First-principles data

Compound	Space group	System	measured	Functional	Remark	Result
GeSiC2	P-4m2	at 2 GPa	-	DFT (PBEsol)	-	calculated band gap 1.37 eV
SiSe2	P-3m1, No. 164	-	SiSe2 (bulk chain structure of edge-sharing tetrahedra, Ibam): highest zone-centre phonon 515 cm⁻¹ (Raman)	optB88-vdW	without LO-TO splitting	highest optical phonon frequency at Γ 450 cm-1
Y3ScC2Se2	P3m1	-	-	DFT (r2SCAN)	-	ΔHf -1.42 eV atom⁻¹
InSbS3	Cmc2_1, No. 36	-1.2% strain applied along the [010] axis	-	r2SCAN+D3(BJ)	-	unit cell dimension a 3.792 Å; cell parameter along the b axis 18.79 Å; lattice parameter c 6.588 Å; mass per unit volume 4.708 g cm⁻³; mean nearest-neighbour distance 2.583 Å; minimum first-shell coordination distance d_min of S 2.546 Å
RuYSi	P4/nmm, No. 129	-	-	PET-OMat-S (machine-learned potential)	-	incompressibility 98 GPa
ordered Mg0.5Zn0.5O	P-4m2, No. 115	(001) in-plane biaxial strain of -1.5%	-	MS2	-	average volume per atom 11.7 Å^3/atom
Ni2HfP2	P-3m1, No. 164	at the lattice parameters of TaNi2P2	-	WC	-	N(E) within ~0.2 eV of EF 0.701 states/eV per atom
Mo2BaK2O8	R-3m, No. 166	-1% strain applied along the [1-100] axis	-	r2SCAN+D3(BJ)-ATM	-	calculated minimum direct band gap 5.025 eV